First-principles data

Crystal & Space group & System & Method & Remark & Cell volume per atom [Å³ per atom] & experimental value \\
\hline
orthorhombic HfZrN & Cmmm & - & SevenNet-l3i5 (machine-learned potential) & - & 16.0 & - \\
Pb2SnRuO6 & P4/mmm & - & SevenNet-l3i5 (machine-learned potential) & - & 13.4 & - \\
wurtzite AlP & P63mc & - & vdW-DF-C09 & - & 20.9 & - \\
Ga2PSb & R3m & -1% biaxial strain in the (0001) plane & revTPSS & - & 24.1 & - \\
monoclinic Sb2FeAlO6 & C2/m & - & GGA-PBEsol & - & 11.0 & - \\
tetragonal WMoO6 & P4/mmm & - & GGA-PBEsol & - & 13.7 & - \\
hexagonal TiPdGe & P-62m & -1% uniaxial strain along [11-20] & CHGNet 0.3.0 (machine-learned potential) & - & 15.9 & unstrained TiPdGe (P-62m): volume 15.52 Å³/atom (293 K, diffraction) \\
ZrTiN2 & P4/mmm & - & PET-OMAD-S (machine-learned potential) & - & 10.7 & - \\
tetragonal KAuF4 (potassium tetrafluoroaurate) & I4/mcm & - & SevenNet-0 (machine-learned potential) & - & 18.6 & volume 17.01 Å³/atom (diffraction) \\
orthorhombic CoPt2Si6 & Immm & - & PET-OMat-S (machine-learned potential) & - & 15.1 & - \\
tetragonal Ta2NbRu3 & P4/mmm & - & GGA-PBE & - & 16.1 & - \\
rhombohedral BiSbSe2Te & R3m & -2% uniaxial strain along [1-100] & PBE+D3(BJ) & - & 28.6 & - \\
Zn5S3Se2 & Cm & +3% uniaxial strain along [001] & PET-MAD-S 1.6 (machine-learned potential) & - & 21.1 & - \\
tetragonal LaYTi2O6 & P4/mmm & at 1.5 GPa & GGA-PBEsol & - & 11.6 & - \\
trigonal LaYO3 (lanthanum yttrium oxide) & P3m1 & - & SevenNet-0 (machine-learned potential) & - & 15.3 & - \\
monoclinic MnFePt2Ni4 & C2/m & +0.75% uniaxial strain along [001] & GGA-PBE & - & 12.7 & - \\
monoclinic Li3CuV2O6 & C2/m & - & PBE+U & - & 9.5 & - \\
Au6CdZrSe6 & R3 & at 4 GPa & GGA-PBE & - & 22.5 & - \\
Si5C3Ge2 & Cm & +3.6% uniaxial strain along [001] & GFN1-xTB (tight binding) & doubtful: this method may have relaxed the cell to another structure than the given one & 15.6 & - \\
orthorhombic W3MoO12 & Amm2 & - & GGA-PBEsol & - & 13.9 & - \\
rhombohedral Rb2TeCl3Br3 & R3m & - & MACE-MPA-0 (machine-learned potential) & - & 36.2 & - \\
AlBAsSb & R3m & -0.75% biaxial strain in the (0001) plane & PET-OMat-S (machine-learned potential) & doubtful: it relaxed to a cell whose proportions differ from the given one's by over 8% & 20.6 & - \\
orthorhombic CsAuCuCl3 & Ama2 & +0.8% uniaxial strain along [100] & PET-MAD-S 1.6 (machine-learned potential) & - & 28.9 & - \\
trigonal TiO2 (titanium dioxide) & P3_221 & +2.4% biaxial strain in the (11-20) plane & Buckingham (force field) & - & 21.6 & unstrained TiO2 (P42/mnm): volume 10.38 Å³/atom (diffraction) \\
ε-FeSi-type nickel monosilicide & - & - & PET-MAD-S 1.6 (machine-learned potential) & - & 11.2 & NiSi (Pnma): volume 12.09 Å³/atom (diffraction) \\
tetragonal Mg5Se4Te & I-4m2 & - & GGA-PBEsol & - & 27.5 & - \\
Ga4PAs2Sb & P3m1 & - & GFN1-xTB (tight binding) & - & 24.8 & - \\
orthorhombic CdSeO4 (cadmium selenate) & Cmcm & - & RPBE & - & 15.5 & - \\
rhombohedral MoCu & R-3m & - & GGA-PBEsol & - & 13.6 & - \\
alpha-titanium & P6_3/mmc & at 4 GPa & GGA-PBE & - & 16.8 & Ti (P63/mmc) at ambient pressure: volume 17.66 Å³/atom (diffraction) \\
orthorhombic BaSrZr2O6 & Amm2 & -1.5% biaxial strain in the (100) plane & GGA-PBEsol & - & 14.1 & - \\
rhombohedral PbSi4C5 & R3m & - & GFN1-xTB (tight binding) & - & 12.3 & - \\